DFT results

| formula | space group | case | theory | calculated band gap [eV] | experiment |
|---|---|---|---|---|---|
| 1T-PdSe<sub>2</sub> | P-3m1 | +1% uniaxial strain along [1-100] | DFT-LDA | 0.00 | unstrained PdSe2 (layered pentagonal, Pbca): band gap = 0.49 eV (300 K, photoconductor spectral response) |
| Cr<sub>2</sub>NiAu | P4/mmm | +1.2% uniaxial strain along [110] | PBEsol+SOC | 0.00 | - |
| anti-CdCl2-type Cs2O | R-3m | +1.5% biaxial strain in the (0001) plane | DFT (PBEsol) | 0.87 | unstrained Cs2O (R-3m): band gap = 2.0 eV (approximate) |
| Ge<sub>3</sub>ZrO<sub>8</sub> | P-42m | - | GW (G₀W₀@HSE06) | 4.16 | - |